Relaxed structures from a DFT study of SiGe (F-43m) with Be on 6.25% of the Si sites (1.5×10²¹ cm⁻³); ordered alloy, periodic array of neutral dopants, at the undoped r2SCAN lattice

They can include metastable forms, forms that only their symmetry keeps from distorting, and reference structures, such as a clean host or a free molecule. Many lattices were held, and may come from another functional.

A doped cell (BeGe16Si15), relaxed in r2SCAN on the undoped crystal's lattice:
{"group": "I-43m", "cell": {"a": 11.094}, "sites": [["Be", "2a", 0, 0, 0], ["Ge", "8c", 0.1182, 0.1182, 0.8818], ["Ge", "24g", 0.125, 0.125, 0.3739], ["Si", "6b", 0, 0, 0.5], ["Si", "24g", 0.0021, 0.2483, 0.7517]]}
